First-principles data

[PBE0] herzenbergite (tin(II) sulfide): ε(0) = 24.0 [observed: static permittivity = 32 (orthorhombic, distorted NaCl)]
[DFT-r2SCAN] CdCl2-type nickel(II) chloride (No. 166): unit cell dimension c = 17.996 angstrom [observed: a = 3.465, c = 17.304 Å (single crystal, single-crystal X-ray diffraction)]
[HSE06+D3] B19 TiPd (Pmma): atomic volume = 14.7 A^3/atom [observed: TiPd (Pm-3m): volume = 16.08 Å³/atom (diffraction)]
[PBE0] GdPt2 (No. 227): spin moment per Gd atom = 7.09 Bohr magnetons
[DFT-r2SCAN] RbY(TeO3)2 (No. 62): heat of formation = -2.05 eV per atom
[RPBE] caesium metavanadate (No. 57) (remark: it relaxed far from the starting structure): heat of formation = -2.32 eV per atom
[r²SCANh] zinc-blende BeSe (F-43m), on the r2SCAN structure: calculated band gap Eg = 3.65 eV [observed: band gap = 4.0 eV]
[DFT-r2SCAN] cristobalite-like boron phosphate (remark: of the electrons alone, at long wavelengths): refraction index = 1.59, linear birefringence = 0.00632 [observed: refractive index = 1.597 (high-cristobalite type, at 589 nm, mean index), size of the birefringence = 0.0052 (at 1014 nm)]
[DFT-PBE] A15 Nb3Au: heat of formation = -0.11 eV per atom
[DFT-r2SCAN] LiAlSi2O6 (C2/c): cohesive energy = 6.17 eV per atom
[r²SCAN+rVV10] Cu2MnAl Heusler alloy (Fm-3m): atomic volume = 12.8 A^3/atom [observed: volume = 13.17 Å³/atom (diffraction)]
[BEEF-vdW] rock-salt rubidium fluoride (No. 225): TO phonon wavenumber at the Brillouin zone centre = 125 cm^-1 [observed: zone-centre TO phonon = 163 cm⁻¹ (NaCl structure, 80 K, inelastic neutron scattering)]
[DFT-HSE06] Heusler Ru2MnGa (No. 225): atomic volume = 13.4 A^3/atom
[DFT-r2SCAN] Ga2SnGeS6 (No. 43): atomic volume = 24.4 A^3/atom [observed: volume = 23.79 Å³/atom (298 K, diffraction)]
[PBE+D3] Bi7O5F11 (No. 5): length of lattice vector a = 13.533 angstrom, lattice parameter b = 5.584 angstrom, unit cell dimension c = 9.245 angstrom, lattice parameter β = 95.90 degrees [observed: a = 13.524, b = 5.529, c = 9.189 Å (293 K, powder X-ray diffraction, on the paper's own axes)]
[r²SCANh] scheelite-type potassium periodate (remark: of the electrons alone, at long wavelengths): refraction index = 1.60, linear birefringence = 0.0267 [observed: refractive index = 1.6205 (tetragonal, at 589 nm)]
[rev-vdW-DF2] helvine (Be3Mn4Si3O12S): spin moment per Mn atom = 3.91 Bohr magnetons
[rVV10] Mg3Cd (No. 194): length of lattice vector a = 6.287 angstrom, unit cell dimension c = 5.100 angstrom [observed: a = 6.26, c = 5.07 Å (DO19)]
[r²SCAN0] LaRu4P12 (Im-3): net magnetization = 0.03 Bohr magnetons per atom
[optB86b-vdW] Rb4Ge(P2S6)2 (No. 15): length of lattice vector a = 12.134 angstrom, lattice parameter b = 7.966 angstrom, unit cell dimension c = 23.593 angstrom, lattice parameter β = 100.00 degrees
[DFT-r2SCAN] coulsonite (FeV2O4): modulus of elasticity in shear (isotropic) = 67.5 GPa, E_iso = 182 GPa, aggregate Poisson's ratio = 0.350, elastic stiffness coefficient c11 = 286 GPa, elastic stiffness coefficient c12 = 161 GPa, elastic stiffness coefficient c13 = 161 GPa
[RPBE] scheelite-type strontium molybdate (No. 88) (remark: of the electrons alone, at long wavelengths): refraction index = 1.84, linear birefringence = 0.00522 [observed: refractive index = 1.91 (at 589 nm)]
[HSE06 with spin-orbit coupling] Cs2Ba3(P2O7)2 (No. 19), single point on the r2SCAN geometry: calculated band gap Eg = 6.59 eV
[vdW-DF2] AlB2-type chromium diboride (No. 191): elastic stiffness coefficient c33 = 373 GPa, elastic stiffness coefficient c44 = 115 GPa, elastic stiffness coefficient c66 = 218 GPa [observed: C33 = 343.3 GPa (single crystal, 300 K, rectangular parallelepiped resonance), C44 = 143.1 GPa (single crystal, 300 K, rectangular parallelepiped resonance), C66 = 233.2 GPa (single crystal, 300 K, rectangular parallelepiped resonance)]